Computed values

Compound, Symmetry, Case, Functional, Remark, Result, lab value
wurtzite gallium(III) phosphide, P6_3mc, under biaxial strain of -0.75% in the (0001) plane, PBEsol, without LO-TO splitting, top zone-centre optical mode 369 cm-1, unstrained GaP (F-43m): highest zone-centre phonon 364.8 cm⁻¹ (far-infrared ellipsometry)
Al3Ag, C2/m, under biaxial strain of -1.6% in the (001) plane, SevenNet-l3i5 (machine-learned potential), -, volume per atom 16.8 A^3/atom, -
NbZrSi2, Pmmm, -, PET-OMat-S (machine-learned potential), -, volume per atom 17.1 A^3/atom, -
V2LiNaO4, P-3m1, -, PBE, without LO-TO splitting, top zone-centre optical mode 744 cm-1, -
magnesium germanium nitride, R3m, -, PET-OMAD-S (machine-learned potential), -, single-crystal elastic constant C44 51.34 GPa, -
Sn2S3Se, -, sheet, HSE06, -, computed lowest direct bandgap 1.797 eV, -
WMo2, P-3m1, +2.4% uniaxial strain along [0001], PBEsol, -, ⟨ε⊥⟩ -0.773 %, -
CoMoSiGe, Pmm2, lattice parameters set to MoRuSiGe values, PBE, -, DOS near EF (about ±0.4 eV) 0.791 states/eV per atom; near-EF spin polarization -3.21 %; maximum local spin moment 0.383 μ_B, -
VZrHfN3, P-3m1, "P-3m1-ordered, unlike-pair fraction 33%", PET-MAD-S 1.6 (machine-learned potential), -, bulk modulus B0 235 GPa, -
MgZnO2, Pmmn, +1.2% uniaxial strain along [001], PET-OMAD-S (machine-learned potential), -, volume per atom 9.6 A^3/atom, -
AlCo4Ti, F-43m, -, MACE-MPA-0 (machine-learned potential), -, E_f -0.31 eV per atom, -
TiWTaN3, P-6, lattice parameters set to TaWMoN3 values, PBEsol, -, ⟨dNN⟩ 2.061 angstrom; mean Ti-site bond distance (CN = 6) 2.138 angstrom, -
MnCdTe2, Cm, +1.5% axial strain along [010] at fixed cross-section, PW91, -, maximum local spin moment 4.104 μ_B, -
WMo2HfTe8, Pm, -, rev-vdW-DF2, -, volume per atom 26.7 A^3/atom, -
cadmium dolomite (CdMgC2O6), -, [1-100]–[0001] shear strain: +3.6%, GLLB-SC, -, me* 0.88 mₑ, -
tetragonal barium acetylide, I4/mmm, -, rSCAN, -, lowest zone-center optical phonon frequency (negative if imaginary) 163.4 cm-1, -